First-principles data

[PBEsol] wurtzite CdSe [P6₃mc]: lowest optical phonon at the zone centre (negative if imaginary) = 33.02 cm⁻¹
[r²SCAN+D3(BJ)-ATM] GaSe, sheet, +3% uniaxial strain in its plane, at right angles to a shortest lattice vector, other dimensions held: lowest optical phonon at the zone centre (negative if imaginary) = 57.09 cm⁻¹
[SevenNet-0 (machine-learned potential)] Ca₂CoReO₆ [I4/m]: lowest optical phonon at the zone centre (negative if imaginary) = -139.4 cm⁻¹
[GFN1-xTB (tight binding)] ordered Si₀.₅Ge₀.₅ [Imm2], -2.25% biaxial strain in the (100) plane: lowest optical phonon at the zone centre (negative if imaginary) = 77.09 cm⁻¹
[PET-OMAD-S (machine-learned potential)] WTeO₆ [P4mm]: lowest optical phonon at the zone centre (negative if imaginary) = -144.4 cm⁻¹
[PBEsol] Cr₃Ga [Pm3̄n]: lowest optical phonon at the zone centre (negative if imaginary) = 146.3 cm⁻¹
[MACE-MPA-0 (machine-learned potential)] ZrPtGe₂Si₂ [C2]: lowest optical phonon at the zone centre (negative if imaginary) = -64.32 cm⁻¹
[AM05] RuSi₂ [Fm3̄m]: lowest optical phonon at the zone centre (negative if imaginary) = 272.0 cm⁻¹
[RPBE] In2PSb [P3m1]: lowest optical phonon at the zone centre (negative if imaginary) = 38.84 cm⁻¹
[PBEsol] VN [P6₃/mmc], -2% biaxial strain in the (0001) plane: lowest optical phonon at the zone centre (negative if imaginary) = 305.1 cm⁻¹
[PBE] wurtzite ZnS [P6₃mc], -1.5% uniaxial strain along [1-100]: lowest optical phonon at the zone centre (negative if imaginary) = 67.80 cm⁻¹, mean electronic relative permittivity = 5.847, long-wavelength refractive index (mean over directions) = 2.418; vs measured: unstrained ZnS (phase not stated): electronic permittivity = 5.13 (single crystal, square of refractive index extrapolated to long wavelength, prism refraction), refractive index = 2.37 (mean index)
[LDA] ordered MoTe₁.₅S₀.₅, sheet, +4.8% biaxial strain in its plane: lowest optical phonon at the zone centre (negative if imaginary) = 80.20 cm⁻¹
[PBEsol] β-Mg3As2 [P-3m1], +2% biaxial strain in the (10-10) plane, other dimensions held: lowest optical phonon at the zone centre (negative if imaginary) = 103.3 cm⁻¹
[PET-MAD-S 1.6+D3(BJ) (machine-learned potential)] ordered In₀.₅Ga₀.₅Se [R3m]: lowest optical phonon at the zone centre (negative if imaginary) = 45.35 cm⁻¹
[PET-OMat-S+D3(BJ) (machine-learned potential)] ordered W₀.₅Mo₀.₅SSe [P6̄m2]: lowest optical phonon at the zone centre (negative if imaginary) = 24.28 cm⁻¹
[PET-OMAD-S (machine-learned potential)] Ti₂NI [P6̄m2]: lowest optical phonon at the zone centre (negative if imaginary) = 156.9 cm⁻¹
[PET-OMat-S (machine-learned potential)] CsCl-type LiAg, -1% uniaxial strain along [110]: lowest optical phonon at the zone centre (negative if imaginary) = 303.8 cm⁻¹
[SevenNet-0+D3(BJ) (machine-learned potential)] ordered Ga₀.₅Al₀.₅As₀.₅Sb₀.₅ [Pmm2]: lowest optical phonon at the zone centre (negative if imaginary) = 73.19 cm⁻¹
[PBEsol] WTe2, sheet: lowest optical phonon at the zone centre (negative if imaginary) = 122.2 cm⁻¹
[PBE] SrFBr [P6₃/mmc]: lowest optical phonon at the zone centre (negative if imaginary) = 60.53 cm⁻¹
[PBEsol] ordered Mg₀.₅Zn₀.₅O [Cm], -1.5% biaxial strain in the (001) plane: lowest optical phonon at the zone centre (negative if imaginary) = 105.2 cm⁻¹, mean electronic relative permittivity = 3.727, long-wavelength refractive index (mean over directions) = 1.931
[PBE] wurtzite InSb [P6₃mc], +1% biaxial strain in the (11-20) plane: lowest optical phonon at the zone centre (negative if imaginary) = 30.74 cm⁻¹
[PET-OMat-S (machine-learned potential)] Hf2ZrWN4 [P2/m]: lowest optical phonon at the zone centre (negative if imaginary) = -111.8 cm⁻¹
[PET-OMat-S (machine-learned potential)] TiO₂(B), at 4 GPa: lowest optical phonon at the zone centre (negative if imaginary) = 119.3 cm⁻¹
[MACE-MPA-0 (machine-learned potential)] ordered Sc₀.₅Al₀.₅N [P4/mmm], +1.6% biaxial strain in the (110) plane: lowest optical phonon at the zone centre (negative if imaginary) = -119.9 cm⁻¹
[r2SCAN] NbFeSb [F-43m], +6.75% shear strain between [001] and [110]: lowest optical phonon at the zone centre (negative if imaginary) = 204.7 cm⁻¹
[EAM (force field)] dhcp Al [P63/mmc], +2.25% shear strain between [1-100] and [11-20]: lowest optical phonon at the zone centre (negative if imaginary) = 67.59 cm⁻¹
[PBEsol] Li₂CuBi [Fm3̄m], at 8 GPa: lowest optical phonon at the zone centre (negative if imaginary) = 83.86 cm⁻¹
[MACE-MPA-0 (machine-learned potential)] LuGa₂AlO₆ [R3]: lowest optical phonon at the zone centre (negative if imaginary) = 137.8 cm⁻¹
[PBEsol] LaAlO₃ [P3m1]: lowest optical phonon at the zone centre (negative if imaginary) = 109.8 cm⁻¹, mean electronic relative permittivity = 4.673, long-wavelength refractive index (mean over directions) = 2.162, birefringence (extraordinary less ordinary index) = -0.110; vs measured: LaAlO3 (R-3c): refractive index = 2 (at 1240 nm, spectroscopic ellipsometry); LaAlO3 (phase not stated): electronic permittivity = 4
[SevenNet-l3i5 (machine-learned potential)] ordered RuGe₀.₂₅Si₀.₇₅ [Pm]: lowest optical phonon at the zone centre (negative if imaginary) = 89.86 cm⁻¹
[MACE-MPA-0 (machine-learned potential)] In₃Na₅O₄ [Cmmm]: lowest optical phonon at the zone centre (negative if imaginary) = -94.45 cm⁻¹